| Compound | Space group | System | Functional | Result | measured |
|---|---|---|---|---|---|
| YNbO$_4$ | Cmmm, #65 | pressure: 6 GPa | HSE06@PBE | calculated band gap E$_g$ 4.35 eV | YNbO4 (monoclinic fergusonite, C2/c) at ambient pressure: band gap = 4.55 eV (powder, UV-vis diffuse reflectance) |
| Sn$_3$GeSi$_2$N$_8$ | Pm, #6 | (100) biaxial strain, ε = +0.5% | PBE | E$_{strain}$ 0.372 meV atom⁻¹; mean biaxial stress (tension positive) 0.980 GPa | - |